Q: What does DFT (PBE) give for LuNi2B2C (I4/mmm)?
A: The a is 3.472 angstrom, the cell parameter along the c axis is 10.57 angstrom, the density is 8.495 g/cm^3 and the mean NN distance is 1.849 angstrom.
In the lab, LuNi2B2C (I4/mmm) shows a = 3.464, c = 10.631 Å (diffraction).

Q: What does DFT (PBE) give for Hf₆Co₇Zn₁₆ intermetallic (Fm3̄m, #225)?
A: The a is 11.93 angstrom.